{"compound": "cotunnite (Cl2Pb)", "system": "at 8 GPa", "method": "PET-OMAD-S (machine-learned potential)", "remark": "without LO-TO splitting", "ω_max(Γ) [1/cm]": 255}
{"compound": "BaCa2OSb2Sr", "space_group": "I4mm", "system": "-1.2% biaxial strain in the (001) plane", "method": "PBEsol0", "remark": "without LO-TO splitting", "ω_max(Γ) [1/cm]": 310}
{"compound": "YAgCuSi2", "space_group": "I-4m2", "method": "DFT (PBEsol)", "remark": "without LO-TO splitting", "ω_max(Γ) [1/cm]": 476}
{"compound": "AlBaGa3", "space_group": "I4mm", "method": "DFT (LDA)", "remark": "without LO-TO splitting", "ω_max(Γ) [1/cm]": 293}
{"compound": "Ba3Sn2O7", "space_group": "Cmmm", "system": "+2% biaxial strain in the (001) plane, other dimensions held", "method": "DFT (r2SCAN)", "remark": "without LO-TO splitting", "ω_max(Γ) [1/cm]": 680}
{"compound": "LiSnP", "space_group": "P63mc", "method": "PET-OMat-S (machine-learned potential)", "remark": "without LO-TO splitting", "ω_max(Γ) [1/cm]": 274}
{"compound": "InGaPSb", "space_group": "R3m", "system": "on the lattice of InAlPSb", "method": "DFT (PBEsol)", "remark": "without LO-TO splitting", "ω_max(Γ) [1/cm]": 313}
{"compound": "AlMg3N3", "space_group": "P4/mmm", "method": "hybrid DFT (HSE06)", "remark": "without LO-TO splitting", "ω_max(Γ) [1/cm]": 1019}
{"compound": "Nb2Pt3", "space_group": "Immm", "method": "DFT (r2SCAN)", "remark": "without LO-TO splitting", "ω_max(Γ) [1/cm]": 219}
{"compound": "HgS2Zn", "space_group": "I-42d", "system": "at 4.5 GPa", "method": "HISS", "remark": "without LO-TO splitting", "ω_max(Γ) [1/cm]": 356}
{"compound": "AlO4W", "space_group": "C2/m", "system": "-0.5% biaxial strain in the (010) plane", "method": "PET-OMat-S+D3(BJ) (machine-learned potential)", "remark": "doubtful; without LO-TO splitting", "ω_max(Γ) [1/cm]": 849}
{"compound": "As4GaIn3", "space_group": "P-4m2", "system": "+0.75% biaxial strain in the (110) plane", "method": "DFT (r2SCAN)", "remark": "without LO-TO splitting", "ω_max(Γ) [1/cm]": 245}
{"compound": "chalcopyrite AlCuTe2", "system": "-2.4% biaxial strain in the (001) plane, other dimensions held", "method": "DFT (r2SCAN)", "remark": "without LO-TO splitting", "ω_max(Γ) [1/cm]": 341}
{"compound": "C40 CrSi2", "system": "-1% biaxial strain in the (0001) plane", "method": "DFT (r2SCAN)", "remark": "without LO-TO splitting", "ω_max(Γ) [1/cm]": 500, "experiment": "unstrained CrSi2 (P6422): highest zone-centre phonon = 456 cm⁻¹ (single crystal, 295 K, circularly polarised Raman)"}
{"compound": "BBr3", "space_group": "P63/m", "system": "at 4 GPa", "method": "HSE06+D3", "remark": "without LO-TO splitting", "ω_max(Γ) [1/cm]": 830}
{"compound": "Pd3Rh", "space_group": "Pm-3m", "system": "on the lattice of Pd3Ag", "method": "DFT (PBEsol)", "remark": "without LO-TO splitting", "ω_max(Γ) [1/cm]": 206}
{"compound": "AgGa2AsTe2", "space_group": "I-4m2", "method": "PET-MAD-S 1.6 (machine-learned potential)", "remark": "without LO-TO splitting", "ω_max(Γ) [1/cm]": 244}
{"compound": "CaF6Re", "space_group": "R-3", "system": "+1% biaxial strain in the (11-20) plane", "method": "HSEsol", "remark": "without LO-TO splitting", "ω_max(Γ) [1/cm]": 683}
{"compound": "CdPbSSe", "space_group": "P-6m2", "system": "on the lattice of MgPbSSe", "method": "DFT (LDA)", "remark": "without LO-TO splitting", "ω_max(Γ) [1/cm]": 250}
{"compound": "AgInTe2", "space_group": "I-42d", "system": "at 1.5 GPa", "method": "DFT (PBEsol)", "remark": "without LO-TO splitting", "ω_max(Γ) [1/cm]": 174, "experiment": "AgInTe2 (I-42d) at ambient pressure: highest zone-centre phonon = 168 cm⁻¹ (far-infrared reflectivity)"}
{"compound": "AgAuSn", "space_group": "R-3m", "method": "PET-MAD-S 1.6 (machine-learned potential)", "remark": "without LO-TO splitting", "ω_max(Γ) [1/cm]": 172}
{"compound": "Fe3V", "space_group": "Pm-3m", "system": "-0.5% uniaxial strain along [111]", "method": "DFT (r2SCAN)", "remark": "doubtful; without LO-TO splitting", "ω_max(Γ) [1/cm]": 322}
{"compound": "MgAgZn2", "space_group": "I-4m2", "method": "DFT (r2SCAN)", "remark": "without LO-TO splitting", "ω_max(Γ) [1/cm]": 257}
{"compound": "Ca4O9Ta2", "space_group": "P63/m", "method": "hybrid DFT (HSE06)", "remark": "without LO-TO splitting", "ω_max(Γ) [1/cm]": 832}
{"compound": "WZ AsGa", "system": "+3% biaxial strain in the (11-20) plane, other dimensions held", "method": "GFN1-xTB (tight binding)", "remark": "without LO-TO splitting", "ω_max(Γ) [1/cm]": 200, "experiment": "AsGa (P63mc): highest zone-centre phonon = 267 cm⁻¹ (nanostructure, Raman scattering at room temperature)"}
{"compound": "LiS2Sm", "space_group": "R-3m", "method": "SevenNet-0 (machine-learned potential)", "remark": "without LO-TO splitting", "ω_max(Γ) [1/cm]": 269}
{"compound": "Pd6SbTa", "space_group": "P4/mmm", "method": "PET-OMAD-S (machine-learned potential)", "remark": "without LO-TO splitting", "ω_max(Γ) [1/cm]": 198}
{"compound": "F6YZr", "space_group": "Fm-3m", "system": "+0.5% uniaxial strain along [110]", "method": "DFT (r2SCAN)", "remark": "without LO-TO splitting", "ω_max(Γ) [1/cm]": 530}
{"compound": "AcAs4K2LaLi4", "space_group": "C2/m", "system": "+0.5% biaxial strain in the (001) plane", "method": "DFT (PBEsol)", "remark": "without LO-TO splitting", "ω_max(Γ) [1/cm]": 388}
{"compound": "Cu3AgCl4", "space_group": "I-42m", "system": "-0.8% biaxial strain in the (001) plane", "method": "HSEsol", "remark": "without LO-TO splitting", "ω_max(Γ) [1/cm]": 246}
{"compound": "HfN2V", "space_group": "Pmmn", "method": "DFT (PBEsol)", "remark": "not the ground state; doubtful; without LO-TO splitting", "ω_max(Γ) [1/cm]": 617}
{"compound": "Ba4CaSe5", "space_group": "I4/mmm", "system": "on the lattice of Ba4CaTe5", "method": "DFT (r2SCAN)", "remark": "without LO-TO splitting", "ω_max(Γ) [1/cm]": 176}